DFT results

When Mn7SiO12 (I4_1/acd) is calculated with PBE+D3 (remark: D3 may have made this false; in its own antiferromagnetic order), the magnetic moment per atom is 0.00 Bohr magnetons per atom.
When FeTe2O5Br (P21/c) is calculated with revPBE+D3 (remark: D3 may have made this false; in its own antiferromagnetic order), the magnetic moment per atom is 0.00 Bohr magnetons per atom.
We ran LAK on CeTe3 (Cmcm) (remark: in its own antiferromagnetic order) and found that its magnetic moment per atom is 0.00 Bohr magnetons per atom.
We ran DFT-HSE06 on Heusler Ni2NbAl and found that its magnetic moment per atom is 0.00 Bohr magnetons per atom.
When CoPt3 (Pm-3m) is calculated with OFR2, the magnetic moment per atom is 0.69 Bohr magnetons per atom. Measurements on it find a saturation moment per atom of 0.61 μB.
When cubic Cs2KMnF6 is calculated with optB86b-vdW, the magnetic moment per atom is 0.40 Bohr magnetons per atom.
We ran DFT-PBEsol on SrFe12O19 (P6_3/mmc) and found that its magnetic moment per atom is 0.56 Bohr magnetons per atom. When it is measured, the saturation moment per atom is 0.644 μB (M-type hexagonal ferrite (magnetoplumbite), 0 K).
When Zr2Ga (I4/mcm) is calculated with HSEsol, the magnetic moment per atom is 0.00 Bohr magnetons per atom.